Calculated properties

When INdO4Sb2 in #123 is calculated with r2SCAN, the largest atomic spin magnetic moment is 2.676 μ_B.

We ran HSE06 on the (11-20) surface of O6PbRuTe in #149 (t_film = 7.9 Å) and found that its largest atomic spin magnetic moment is 1.141 μ_B.

We ran r2SCAN+rVV10 on double perovskite Ca2FeO6Os and found that its largest atomic spin magnetic moment is 4.040 μ_B.

We ran HSE06 on Mn8CN in Fm-3m and found that its largest atomic spin magnetic moment is 4.184 μ_B.

When the (11-20) surface of MgMnO6Sc2 in #148 (t_film = 7.9 Å) is calculated with r2SCAN, the largest atomic spin magnetic moment is 2.639 μ_B.

When F6MoSr in #149 is calculated with r2SCAN (remark: doubtful), the largest atomic spin magnetic moment is 1.282 μ_B.

We ran PBEsol on the (010) surface of CrNbTe5 in #11 (t_film = 5.7 Å) and found that its largest atomic spin magnetic moment is 3.349 μ_B.

When Cu6MnSe8W in #115 is calculated with vdW-DF2, the largest atomic spin magnetic moment is 2.940 μ_B.

When the (111) surface of Cl6Rb2Re in #225 (t_film = 5.7 Å) is calculated with PBEsol (remark: not the ground state), the largest atomic spin magnetic moment is 1.920 μ_B.

When Sr2Ru2O7 in I41/amd is calculated with HSE12s, the largest atomic spin magnetic moment is 1.870 μ_B.

We ran r2SCAN on the (110) surface of Co2YZr in #123 (t_film = 6.8 Å) (remark: doubtful) and found that its largest atomic spin magnetic moment is 1.316 μ_B.

We ran r2SCAN on MnC4N6 in P42/mnm (remark: not the ground state) and found that its largest atomic spin magnetic moment is 4.355 μ_B. As measured, MnC4N6 (Pnnm) has an ordered moment of 4.61 μB (for Mn, neutron powder diffraction).

When H6LiMnRbTl in #156 is calculated with HSE06, the largest atomic spin magnetic moment is 1.764 μ_B and the ΔE_mix vs. P-3m1 Tl2LiMnH6 and P-3m1 Rb2LiMnH6 is -2.055 meV per atom.

We ran SCAN+rVV10 on pseudo-hollandite Cr5Se8Tl and found that its largest atomic spin magnetic moment is 3.112 μ_B.

When NiTaO4 in I41md is calculated with PBEsol+U, the largest atomic spin magnetic moment is 1.062 μ_B.

When the (110) surface of MgO3V in #63 (t_film = 9.3 Å) is calculated with LDA, the largest atomic spin magnetic moment is 0.949 μ_B.

We ran HSE12 on the (11-20) surface of La2O6VZn in #148 (t_film = 5.6 Å) (remark: doubtful: the result may have an error that comes from the set-up or the analysis) and found that its largest atomic spin magnetic moment is 0.784 μ_B.

We ran HSE12s on alpha-ferrous molybdate and found that its largest atomic spin magnetic moment is 3.584 μ_B.

When the (010) surface of Cs4O4Rh in #12 (t_film = 6.6 Å) is calculated with AM05, the largest atomic spin magnetic moment is 1.480 μ_B.

We ran r2SCAN on Cr9LiSi17 in #5 and found that its largest atomic spin magnetic moment is 0.711 μ_B.

When the (11-20) surface of BiCl6CsMn in #149 (t_film = 6.8 Å) is calculated with AM05, the largest atomic spin magnetic moment is 4.460 μ_B.

We ran HSE06 on the (010) surface of Mn2Se4Ti in #8 (t_film = 3.5 Å) and found that its largest atomic spin magnetic moment is 4.564 μ_B.

When CuMnGaSeS2 in P1 is calculated with r2SCAN (remark: not the ground state), the largest atomic spin magnetic moment is 4.306 μ_B.

When a neutral Mg vacancy in K2MgCl2I2 in I4/mmm (35-atom cell) is calculated with HSE06 (remark: doubtful: differences from other cells or methods may come from unequal k-meshes, smearings or other settings), the largest atomic spin magnetic moment is 0.466 μ_B.

When the (100) surface of Fe2Na2OSe2 in #139 (t_film = 8.0 Å) is calculated with HSE06, the largest atomic spin magnetic moment is 3.492 μ_B.

We ran LAK on NiCO3 (nickel(II) carbonate) in #167 (remark: not the ground state) and found that its largest atomic spin magnetic moment is 1.728 μ_B. Experimentally, it has an ordered moment of 1.9 μB (for Ni, at 4.5 K, by neutron diffraction, on a powder).

We ran HISS on Be2Nd2SiO7 in P-421m and found that its largest atomic spin magnetic moment is 2.886 μ_B.

When TaFePt14 in P4/mmm is calculated with HISS, the largest atomic spin magnetic moment is 3.906 μ_B.

When a neutral H vacancy in InHS in P-1 (24-atom cell) is calculated with DD-r2SCANH (remark: doubtful: differences from other cells or methods may come from unequal k-meshes, smearings or other settings), the largest atomic spin magnetic moment is 0.372 μ_B.

We ran HSE06 on Ru_Sn in α-PbO2-type stannic oxide in #60 (1 out of 8) (remark: doubtful: differences from other cells or methods may come from unequal k-meshes, smearings or other settings) and found that its largest atomic spin magnetic moment is 1.366 μ_B.

We ran GAM on a two-dimensional (2D) nanosheet of CuGeO3 (copper metagermanate) and found that its largest atomic spin magnetic moment is 0.552 μ_B.

We ran vdW-DF2 on Al2Cl8Ti in #15 and found that its largest atomic spin magnetic moment is 1.787 μ_B.